DFT results

Formula	Symmetry	Case	Functional	Remark	Result	experiment
trigonal Li₂Ag₄O₃	P3̄m1	at p = 6 GPa	GGA-PBEsol	-	change in volume -6.780 %	-
Au2PbS3	Cc	-	HSE06@PBE	-	calculated smallest direct gap 0.864 eV	-
LaScBiAlO6	R3	-3.6% uniaxial strain along [1-100]	PET-OMAD-S (machine-learned potential)	-	energy relative to the unstrained cell 7.738 meV/atom; uniaxial stress, positive in tension -5.666 GPa	-
cubic Zn₃Sb₂	Pn3̄m	-	r²SCAN+D3(BJ)	doubtful	density of states within about 0.2 eV of the Fermi level 0.192 states/eV per atom	-
Cu3Au-type Pt₃Pb	-	-	PET-OMat-S (machine-learned potential)	-	bulk modulus 173 GPa	-
Zn6SnO8	Fm-3m	-	r²SCAN	-	volume 10.6 Å³/atom	-
TaNb2BiO10	Amm2	-	GGA-PBE	-	calculated smallest direct gap 1.261 eV	-
rock-salt LaTe	Fm-3m	-	GGA-PBEsol	-	volume 33.3 Å³/atom	volume 32.91 Å³/atom (diffraction)
Ni2OSBr2	Pmm2	at 4.5 GPa	rev-vdW-DF2	-	lattice constant a 3.276 Å; lattice constant b 4.221 Å; lattice constant c 7.273 Å; density 5.371 g/cm³; mean distance to the nearest neighbour 2.193 Å; shortest distance from Br to its first shell of neighbours 2.346 Å	-
Sr2HfZrO6	Amm2	at 8 GPa	GGA-PBE	-	longest distance from Zr to its first shell of neighbours 2.067 Å; change in volume -4.698 %	-
tetragonal Mn₂PdZn	P4/mmm	-	SevenNet-0 (machine-learned potential)	-	shear modulus (Hill average) 25.77 GPa; Young's modulus (Hill average) 71.09 GPa	-
hexagonal PbHgSeTe	P6₃mc	-	DFT-LDA	-	mean electron effective mass 0.78 m_e	-
cubic perovskite RbMnF₃	-	under biaxial strain of -1.5% in the (001) plane	PET-OMat-S+D3(BJ) (machine-learned potential)	-	energy relative to the unstrained cell 2.815 meV/atom; mean in-plane stress, positive in tension -1.975 GPa	-
trigonal ordered ZnS₀.₇₅Te₀.₂₅	P3m1	-	PBEsol+D3	-	elastic constant C13 52.31 GPa; elastic constant C33 143.7 GPa; elastic constant C44 19.76 GPa; Poisson's ratio (Hill average) 0.349; longitudinal speed of sound in a polycrystal 4.794 km/s; transverse speed of sound in a polycrystal 2.309 km/s	-
2H-WSSe	P6₃mc	under biaxial strain of +2% in the (0001) plane	GFN1-xTB (tight binding)	doubtful: it relaxed to a cell whose proportions differ from the given one's by over 8%	volume 18.4 Å³/atom	-
A15 V₃Sb	Pm3̄n	-	PET-OMat-S (machine-learned potential)	-	formation energy -0.20 eV/atom	-